crystal, symmetry, functional, shear modulus [GPa], elastic modulus (E) [GPa], experiment
SrAgTeF, #129, r²SCAN+rVV10, 25, 64, -
TiSnO4, #113, r2SCAN, 107, 275, -
Fe4CoSi, #123, r2SCAN, 102, 261, -
potassium sodalite (K4Al3Si3O12Cl), -, r2SCAN, 36, 93, -
Co21In2B6, #225, r2SCAN, 72, 193, -
tetragonal pentamolybdenum trisilicide, -, r2SCAN, 132, 337, "shear modulus = 126 GPa (single crystal, average of single-crystal elastic constants), Young's modulus = 323 GPa (single crystal, average of single-crystal elastic constants)"
AgMg2AlTe4, #121, r²SCAN+rVV10, 14, 39, -
V3CP, #63, r2SCAN, 127, 323, -
ScZrFe4, #216, r2SCAN, 81, 202, -
orthorhombic Y2TiO5, #62, r2SCAN, 72, 185, -
FeBeB, #62, r2SCAN, 182, 431, -
ordered MgTe0.8Se0.2, #156, r²SCAN+rVV10, 13, 36, -
CaAuAs, #194, r²SCAN+rVV10, 34, 88, -
NaCuTiS3, #62, r2SCAN, 23, 60, -
Ag5V12O32, #8, r2SCAN, 26, 69, -
gamma-nickel(II) orthosilicate, -, r2SCAN, 107, 277, "shear modulus = 106 GPa (spinel, single crystal, 298 K)"